Compound & Space group & Case & Functional & Result & experiment \\
\hline
BaZrSe$_3$ & I4/mcm & - & HSE06 & theoretical lowest direct band-gap energy E$_{dir}$ 1.465 eV & - \\
K$_3$BBi$_2$ & C2/c & - & HSE12 & theoretical lowest direct band-gap energy E$_{dir}$ 1.821 eV & - \\
C$_2$HgN$_2$O$_2$ & Cmce & - & vdW-DF-cx & theoretical lowest direct band-gap energy E$_{dir}$ 3.420 eV & optical gap = 4.4 eV (optical measurement) \\
C$_{18}$H$_{14}$N$_2$S$_4$ & P2$_1$/c & - & r²SCAN+D3(BJ) & theoretical lowest direct band-gap energy E$_{dir}$ 2.554 eV & - \\
MgCd$_3$S$_2$TeSe & Pm & fixed MgZn$_3$S$_2$TeSe cell & HSEsol & theoretical lowest direct band-gap energy E$_{dir}$ 1.759 eV & - \\
In5Ga3As8 & Pmm2 & Pmm2 order with 54% unlike pairs & revPBE0 & theoretical lowest direct band-gap energy E$_{dir}$ 1.148 eV & - \\
Cs$_2$PbTe$_2$ & Ibam & (001) biaxial strain, ε = +2.4% & evGW@r²SCAN & theoretical lowest direct band-gap energy E$_{dir}$ 2.814 eV & - \\
GaAl$_2$P$_3$ & Cc & - & r2SCAN & theoretical lowest direct band-gap energy E$_{dir}$ 2.254 eV & - \\
Sc$_3$O$_4$Br & P4/mmm & fixed Lu$_3$O$_4$Br cell & PBE0-1/3 & theoretical lowest direct band-gap energy E$_{dir}$ 5.093 eV & - \\
C$_7$H$_{11}$NO$_5$ & P$\bar{1}$ & - & RS-DDH & theoretical lowest direct band-gap energy E$_{dir}$ 5.571 eV & - \\
YBi$_2$Cu$_3$O$_6$ & C2/m & - & MN12-SX & theoretical lowest direct band-gap energy E$_{dir}$ 2.882 eV & - \\
Mg$_3$Al$_3$Si$_2$TaO$_{14}$ & P321 & - & evGW0@r²SCAN & theoretical lowest direct band-gap energy E$_{dir}$ 7.543 eV & - \\
GaAl5P5Sb & P3m1 & - & HSE06 & theoretical lowest direct band-gap energy E$_{dir}$ 0.919 eV & - \\
Cs$_2$Tl$_3$I$_2$Br$_3$ & C2/m & - & HSE06 & theoretical lowest direct band-gap energy E$_{dir}$ 3.691 eV; direction-averaged hole mass m$_h$ (harmonic mean) 0.914 m_0 & - \\
InAlO3 & R3c & -2% biaxial strain in the (10-10) plane & QSGW & theoretical lowest direct band-gap energy E$_{dir}$ 5.507 eV & - \\
C$_{14}$H$_4$S$_{12}$ & P$\bar{1}$ & - & rVV10 & theoretical lowest direct band-gap energy E$_{dir}$ 0.980 eV & - \\